Calculated properties

When Li(CF4)3(PF6) (space group P-1) is calculated with GW (G0W0 from r2SCAN), the calculated band gap is 14.00 eV.

We ran r2SCAN meta-GGA on calcium ferrite-type SrSc2O4 and found that its calculated band gap is 4.01 eV.

We ran r2SCAN+rVV10 on LaInSe3 (space group Pnma) and found that its calculated band gap is 0.69 eV.

When MgBeH4 (space group I41/a) is calculated with HSE06 hybrid DFT, the calculated band gap is 4.66 eV.

We ran r2SCAN+U on RbTlFeCrVO5(PO4) (space group C2/m) and found that its calculated band gap is 1.92 eV.

When CoIn2Te4 (space group P3m1) is calculated with r2SCAN+rVV10, the calculated band gap is 0.26 eV.

We ran r2SCAN meta-GGA on PtMoO5 (space group P21/c) and found that its calculated band gap is 1.03 eV.

We ran r2SCAN meta-GGA on Ti2Pt3Ag (space group C2/m) and found that its calculated band gap is 0.00 eV.

When Y5P4 (space group I4/m) is calculated with HSE06 hybrid DFT, the calculated band gap is 0.00 eV.

When Rb2K4CdP2Te (space group R-3m) (start: r²SCAN) is calculated with GW (G0W0 from r2SCAN), the calculated band gap is 2.18 eV.

We ran r2SCAN meta-GGA on ZnAl2B2ON4 (space group P21) and found that its calculated band gap is 2.59 eV.

We ran r2SCAN+rVV10 on CuSc2Te2F4 (space group I4mm) and found that its calculated band gap is 0.00 eV.

When Mn4Al9 (space group Fmm2) is calculated with r2SCAN meta-GGA, the calculated band gap is 0.00 eV.

We ran r2SCAN+rVV10 on Cs6CdBr6Cl2 (space group Fm-3m) and found that its calculated band gap is 3.87 eV.

When GdBiO3 (space group P63cm) is calculated with r2SCAN meta-GGA, the calculated band gap is 2.29 eV. In the lab, GdBiO3 (fluorite-type cubic, Fm-3m) shows a band gap of 2.25 eV (powder, UV-Vis diffuse reflectance).

We ran HSE06 hybrid DFT on BaCoRuO5 (space group P42/mmc) and found that its calculated band gap is 2.10 eV.

We ran DFT (PBEsol) on Ru3Rh (space group P63/mmc) and found that its calculated band gap is 0.00 eV.

When Mg2SiO4 (space group I4/mmm) is calculated with r2SCAN meta-GGA, the calculated band gap is 4.62 eV. In the lab, Mg2SiO4 (forsterite, Pnma) shows a band gap of 8.8 eV (298 K, approximate value).

When Mn2Co3NiSi3 (space group P63/mcm) is calculated with r2SCAN meta-GGA, the calculated band gap is 0.00 eV.

When AgIrS2 (space group P21/m) is calculated with GW (G0W0 from r2SCAN), the calculated band gap is 1.54 eV.

When K4Mg2OsNbO6F6 (space group I4/mmm) is calculated with HSE06 hybrid DFT, the calculated band gap is 2.02 eV.

We ran r2SCAN meta-GGA on W4MnSi3 (space group I4/mcm) and found that its calculated band gap is 0.00 eV.

We ran r2SCAN+rVV10 on V2Au3P3 (space group P21/m) and found that its calculated band gap is 0.00 eV.

When P2O5 (space group Fdd2) is calculated with HSE06 hybrid DFT, the calculated band gap is 7.63 eV. Experiment gives P2O5 (amorphous) an optical gap of 8.6 eV (UV absorption edge).

We ran HSE06 hybrid DFT on Mg6ZnFe17O31N (space group P1) and found that its calculated band gap is 2.22 eV.

We ran r2SCAN meta-GGA on MnAlN2 (space group I-42d) and found that its calculated band gap is 0.00 eV.

When YZnGaO4 (space group P31m) is calculated with r2SCAN meta-GGA, the calculated band gap is 2.67 eV.

We ran r2SCAN meta-GGA on Nb3In6Si (space group P2/m) and found that its calculated band gap is 0.00 eV.

When CrWO4 (space group Cmmm) is calculated with r2SCAN+U, the calculated band gap is 0.78 eV.

We ran HSE06 hybrid DFT on chalcopyrite MgSiN2 (space group I-42d) and found that its calculated band gap is 4.75 eV. Experimentally, MgSiN2 (Pna21) has a band gap of 5.6 eV (X-ray emission and absorption).

We ran r2SCAN+U on Ni2Fe2O5 (space group C2/m) and found that its calculated band gap is 1.42 eV.

We ran HSE06 hybrid DFT on SrTcO3 (space group Cmc21) and found that its calculated band gap is 2.79 eV.